BaPtWO6 (P312) / r2SCAN0+SOC / calculated band gap 4.10 eV
rhombohedral Rh4Bi4Se3S (R3, #146) / AM05 (remark: doubtful: it includes the strain energy of another functional's geometry) / energy of mixing from RhBiSe and RhBiS in the P213 structure 6.602 meV/atom
rhombohedral Co3PtGeSi3 (R3, #146) / HSE06 / volume 11.7 Å³/atom
Mg2ScWSO5 (P1) / HSE06 / formation energy -2.35 eV/atom
hexagonal Sc2N (P6_3mc, #186) / PET-MAD-S 1.6 (machine-learned potential) / shear modulus (Hill average) 58.92 GPa / Young's modulus (Hill average) 145.5 GPa / elastic constant C11 222.6 GPa / elastic constant C12 43.04 GPa / elastic constant C13 20.50 GPa / elastic constant C33 210.4 GPa
orthorhombic ordered In0.25Ga0.75As (Pmm2, #25) / SevenNet-0 (machine-learned potential) / volume 25.2 Å³/atom
tetragonal MgZr2Rh3 (P4/mmm, #123), on the lattice of MgTi2Rh3 / PBEsol / resistivity times mean free path, ρλ (along c) 11.40 10⁻¹⁶ Ω m²
TiGeN2O (Cc) / CAM-B3LYP+SOC / calculated band gap 7.05 eV
rhombohedral AgRhS2 (R-3m, #166) / PBEsol / formation energy -0.40 eV/atom
cubic HfCo3B (Pm-3m, #221) / BEEF-vdW / longitudinal speed of sound in a polycrystal 5.785 km/s / transverse speed of sound in a polycrystal 3.155 km/s / elastic Debye temperature 464.1 K
cubic LaAl (Pm-3m, #221) / GW (G0W0@PBEsol) / calculated band gap 0.00 eV; vs expt.: LaAl (Cmcm): band gap = 0 eV (a metal, no gap)
tetragonal K2PtF4 (P4/mmm, #123) / r2SCAN (remark: doubtful) / lattice constant a 6.041 Å
scheelite-type strontium molybdate(VI) (I4_1/a, #88), +4.5% biaxial strain in the (100) plane / HSE06 / calculated band gap 5.18 eV
Cd4SeO3 (P-43m) / M06-SX / calculated band gap 0.55 eV
InYAl (P63/mmc) / r2SCAN / calculated band gap 0.00 eV
tetragonal SrMg2Y (P4/mmm, #123) / MACE-MPA-0 (machine-learned potential) / shear modulus (Hill average) 17.46 GPa / Young's modulus (Hill average) 43.64 GPa / elastic constant C11 43.53 GPa / elastic constant C12 22.93 GPa / elastic constant C13 22.60 GPa / elastic constant C33 38.81 GPa
Ba3Pt2AuAs3 (R32) / PBEsol / formation energy -0.98 eV/atom
monoclinic Y2AlInO6 (Cm, #8) / r2SCAN (remark: doubtful) / hole mass (harmonic mean over directions) 2.336 m_e
CuAu5 (Cmmm) / vdW-DF3-opt2 / volume 16.6 Å³/atom
orthorhombic NbCo2 (Immm, #71) / PET-OMat-S (machine-learned potential) (remark: without LO-TO splitting) / highest zone-center phonon frequency 221 cm-1
rhombohedral BN (boron nitride) (R3m, #160) / AFQMC / cohesive energy 6.788 eV/atom; vs expt.: BN (phase not stated): cohesive energy = 306.13 kcal/mol (single crystal, 0 K)
tetragonal CaAl4 (I4/mmm, #139) / PBEsol / resistivity from phonons at 300 K (in the basal plane) 18.37 μΩ cm / resistivity from phonons at 300 K (along c) 37.44 μΩ cm / electron-phonon coupling constant λ 0.419 / electrons' mean free path at 300 K 8.227 nm
tetragonal Al2CS (P-4m2, #115) / r2SCAN (remark: without LO-TO splitting) / highest zone-center phonon frequency 720 cm-1
orthorhombic In5Zn (Cmmm, #65) / LDA (remark: doubtful: it includes the strain energy of another functional's geometry) / formation energy 0.08 eV/atom